At the PBEsol level, Au1 Ge1 La1 [P6_3mc] shows a mean atomic volume of 23.0 Å3/atom. As measured, Au1 Ge1 La1 (P63mc) has a volume of 23.45 Å³/atom (diffraction).

According to Stillinger-Weber (force field), Cd6 S2 Se3 Te1 [Cm] (-0.8% biaxial strain in the (001) plane) has a mean atomic volume of 27.4 Å3/atom.